First-principles data

Ga₂NAs in #156, +0.5% (0001) biaxial strain | HSE06 hybrid DFT | DOS within ~0.2 eV of E_F: 0.092 states/eV per atom | energy relative to the unstrained structure: 0.528 meV/atom | mean in-plane normal stress in the tension-positive convention: 1.035 GPa
Pt₉CdIn₂ in #164 | GGA-PBEsol (remark: without LO-TO splitting) | highest-frequency Γ mode without LO–TO splitting: 189 cm⁻¹
Ge₄SF₆ in #146, pressurized to 6 GPa | r2SCAN+D3(BJ) | unit-cell parameter a: 8.092 Å | cell length c: 8.413 Å | density ρ: 4.559 g/cm3 | average distance from each atom to its closest neighbor: 1.931 Å | minimum first-shell coordination distance d_min of Ge: 1.846 Å | largest Ge–ligand distance in the first coordination shell: 2.041 Å
magnesium germanium nitride (MgGeN₂) in #166 | AM05 | m_e*: 0.40 m_0
Y2ZnIn in P4/mmm | PBEsol+SOC | DOS within ~0.2 eV of E_F: 0.742 states/eV per atom | mean magnitude of the group velocity on the Fermi surface: 3.121 10⁵ m/s
dicobalt boride (Co₂B) in #12 | WC | magnetic moment per atom: 0.62 μB/atom; vs lab value: Co2B (I4/mcm): saturation moment per atom = 0.5222 μB (single crystal, easy-axis spontaneous magnetization from Arrott-Belov plots)
Si₂STe₂Se in #8 | vdW-DF2 | polycrystalline shear modulus in the Voigt-Reuss-Hill approximation: 4.21 GPa | Young's modulus (Voigt–Reuss–Hill average): 11.27 GPa | max. Γ phonon freq. (computed cell): 474.1 cm⁻¹ | ΔE_mix vs. Cm Si₂SSe₃ and Cm Si₂STe₃: 4.120 meV/atom | Poisson's ratio (Hill): 0.339
Pb4GeSn3 in Amm2, -2.4% biaxial strain in the (010) plane, other dimensions held | GGA-PBEsol | DOS within ~0.2 eV of E_F: 0.162 states/eV per atom | energy relative to the unstrained structure: 11.76 meV/atom | mean in-plane normal stress in the tension-positive convention: -2.276 GPa